Computed values

When V6O13 [Fmmm] is calculated with r2SCAN meta-GGA (remark: the magnetic order is undecided), the net magnetic moment μ is 0.00 μ_B/atom. We ran HSE06 hybrid DFT on trigonal lithium yttrium cadmium telluride (Li2Y2CdTe5) [No. 156] and found that its volume is 31.2 Å^3/atom. We ran r2SCAN meta-GGA on Ba2PdTiO6 [Fm-3m] and found that its net magnetic moment μ is 0.00 μ_B/atom. When Ga(OH)3 [R3c] is calculated with r2SCAN+rVV10, the calculated direct band gap is 4.94 eV. We ran r2SCAN meta-GGA on hexagonal La2O3 and found that its volume is 16.4 Å^3/atom. When La2O3 (Ia-3) is measured, the volume is 18.62 Å³/atom (diffraction). We ran DD-r2SCANH with spin-orbit coupling on triclinic Cs2Al2O(AsO4)2 [No. 2] and found that its offset of the lowest direct gap above the band gap computed with DD-r²SCANH is 0.04 eV. When rhombohedral iron sulfide (FeS2) [No. 166] (without spin polarization) is calculated with DFT (PBE), the volumetric mass density is 4.42 g/cm^3 and the energy of cohesion is 3.98 eV/atom. Experimentally, FeS2 (pyrite, Pa-3) has a density of 5.01 g/cm³ (X-ray density) and a cohesive energy of 3.92 eV per atom. When hexagonal zirconium aluminum carbide (Zr2Al3C4) [No. 194] is calculated with r2SCAN meta-GGA, the volume is 12.0 Å^3/atom. We ran HSE06 hybrid DFT on monoclinic LiLaSiO4 [No. 9] and found that its calculated direct band gap is 7.09 eV. We ran r2SCAN+U on monoclinic zinc nickel fluoride (ZnNiF5) [No. 15] and found that its E_f is -2.12 eV/atom. When double perovskite Cs2AgInBr6 [No. 225] is calculated with r2SCAN meta-GGA, the volume is 33.9 Å^3/atom. When orthorhombic manganese indium chromium sulfide (MnInCrS4) [No. 74] is calculated with r2SCAN meta-GGA, the net magnetic moment μ is 0.00 μ_B/atom.